CaInO2Cl (C2/m) by r²SCAN+rVV10 -> average volume per atom 17.8 Å³ per atom
Rb3GaSe3 (C2/m) by r²SCAN+rVV10 -> average volume per atom 34.6 Å³ per atom
Nb2Mo (I4/mmm) by r2SCAN -> average volume per atom 17.1 Å³ per atom
Ti4SnSb (I4mm) by r2SCAN -> average volume per atom 19.0 Å³ per atom
Sm3Fe2Ge7 (Cmmm) by r2SCAN -> average volume per atom 19.2 Å³ per atom
PbSn(BO3)2 (R-3) by r2SCAN -> average volume per atom 12.1 Å³ per atom
Mn3Co4Ga (Imm2) by r2SCAN -> average volume per atom 12.2 Å³ per atom
Bi2SbTe3 (P-3m1) by r²SCAN+rVV10 -> average volume per atom 34.3 Å³ per atom
L10 CuAu (P4/mmm) by r²SCAN+rVV10 -> average volume per atom 14.3 Å³ per atom; vs experimental value: volume = 14.39 Å³/atom (diffraction)
ordered ZnGe0.5Si0.5N2 (P21) by r²SCAN+rVV10 -> average volume per atom 10.8 Å³ per atom
ThScRh8B8 (P-4m2) by r2SCAN -> average volume per atom 11.7 Å³ per atom
Os2Ge3 (P-4c2) by r²SCAN+rVV10 -> average volume per atom 15.4 Å³ per atom; vs experimental value: volume = 15.02 Å³/atom (diffraction)